At the PBEsol level, MgCd2Hg3S6 [P3m1, trigonal] shows a formation energy of -0.5 eV per atom.
At the rVV10 level, ordered In0.25Ga0.75Te [P3m1, trigonal] shows a formation energy of -0.3 eV per atom.
According to rVV10, ordered GaTe0.25Se0.75 [P3m1, trigonal] (remark: without LO-TO splitting) has a highest zone-center phonon frequency of 280 cm⁻¹.
According to PBE+U, Ag2CrI6O18 [R-3] has a largest spin moment on one atom of 2.170 μB.
At the PET-OMat-S (machine-learned potential) level, tetrataenite (FeNi) (uniaxially strained by -1% along [110]) shows a lowest optical phonon at the zone centre (negative if imaginary) of 199.8 cm⁻¹.
According to LAK, GeHfO4 [P-6m2, hexagonal] (remark: doubtful: it includes the strain energy of another functional's geometry) has a formation energy of -2.7 eV per atom.
At the MACE-MPA-0+D3(BJ) (machine-learned potential) level, LaHfNO2 [Pmma, orthorhombic] shows a lowest optical phonon at the zone centre (negative if imaginary) of -223.9 cm⁻¹.
According to r²SCAN, ScInP2 [P4/mmm, tetragonal] has a density of states within about 0.2 eV of the Fermi level of 0.287 states/eV per atom and a mean Fermi velocity of 5.539 10⁵ m/s.
According to PBE, B1 RbF has a calculated smallest direct gap of 5.578 eV. Measurements on RbF (Fm-3m) find a band gap of 10.0 eV (cubic NaCl).
According to rev-vdW-DF2, TaMo3S4Se4 [P3m1, trigonal] (-2% isotropic strain within the (0001) plane) has a density of states within about 0.4 eV of the Fermi level of 0.235 states/eV per atom, an energy relative to the unstrained cell of 12.26 meV/atom and a mean in-plane stress, positive in tension of -4.885 GPa.
At the PBEsol level, Sr2SeSO2 [Cc] shows a shortest distance from S to its first shell of neighbours of 1.707 Å and a longest distance from S to its first shell of neighbours of 1.712 Å.
According to PBEsol, CdPbSe2 [P3m1, trigonal] has a mean electron effective mass of 0.34 electron masses.
At the HSE06@PBE level, Cd4SSeTe2 [P3m1] (+0.75% biaxial strain in the (0001) plane) shows a calculated smallest direct gap of 0.850 eV.
According to MACE-MPA-0 (machine-learned potential), Li2NbBiO6 [R3, rhombohedral] (+3% isotropic strain within the (0001) plane) has an energy relative to the unstrained cell of 14.71 meV/atom and a mean in-plane stress, positive in tension of 6.064 GPa.
According to PBE, TaWC2 [P4/mmm, tetragonal] (+2.4% isotropic strain within the (001) plane) has a volume of 11 Å³ per atom.
At the PBE level, CaZrPd6Si4 [P6/mmm] shows a density of 7.262 g/cm³, a mean distance to the nearest neighbour of 2.598 Å, a lattice constant a of 5.525 Å, a lattice constant c of 7.630 Å and a mean distance from the Pd site to its 8 nearest neighbours of 2.625 Å.
At the PET-OMAD-S+D3(BJ) (machine-learned potential) level, MgHg3Ge2Se8 [C2, monoclinic] shows a volume of 24 Å³ per atom.
At the LAK level, ordered InP0.5As0.5 [R3m, rhombohedral] ([11-20] axis strained by +3%, remaining dimensions unchanged) shows an energy relative to the unstrained cell of 7.685 meV/atom and a uniaxial stress, positive in tension of 2.929 GPa.
According to PBE+D3(BJ), ordered SnS0.5Se1.5 [P-3m1, trigonal] ([1-100] axis strained by +2%, remaining dimensions unchanged) has a mean distance to the nearest neighbour of 2.690 Å, a shortest distance from Se to its first shell of neighbours of 2.719 Å and a longest distance from Se to its first shell of neighbours of 2.745 Å.
At the PBE+D4 level, cubic LaAlO3 [Pm-3m] (-3% uniaxial strain along [110]) shows an energy relative to the unstrained cell of 11.59 meV/atom and a uniaxial stress, positive in tension of -11.38 GPa.
At the PET-OMAD-S (machine-learned potential) level, InBi [P4/nmm, tetragonal] (+1% isotropic strain within the (001) plane) shows a volume of 29 Å³ per atom. As measured, unstrained InBi (P4/nmm) has a volume of 29.88 Å³/atom (diffraction).
At the LDA level, Mo3TaS8 [P-6m2, hexagonal] shows a calculated band gap of 0.0 eV.
At the MACE-MPA-0+D3(BJ) (machine-learned potential) level, WCr2Si6 [C222] shows a volume of 12 Å³ per atom.
At the PBEsol level, ZrSnO4 [Cmmm, orthorhombic] shows a mean electron effective mass of 0.37 electron masses.